{"compound": "Hf4Zr2CoBi2", "space_group": "#38", "method": "hybrid DFT (HSE06)", "average volume per atom [Å^3/atom]": 21.4}
{"compound": "C3H6N8", "space_group": "#2", "system": "+1% biaxial strain parallel to (001)", "experiment": "unstrained C3H6N8 (P-1): volume 8.57 Å³/atom (150 K, diffraction)", "method": "rVV10", "average volume per atom [Å^3/atom]": 8.6}
{"compound": "NaTi2O4", "space_group": "#227", "method": "DFT-PBEsol", "mean density of states in a window of roughly ±0.4 eV centred on E_F [states/eV per atom]": 0.336, "total energy with respect to the Pnma structure [meV per atom]": 20.41}
{"compound": "GeSi5", "space_group": "P-3m1", "system": "-2% uniaxial strain along [0001]", "method": "GLLB-SC", "calculated minimum direct energy gap [eV]": 1.394}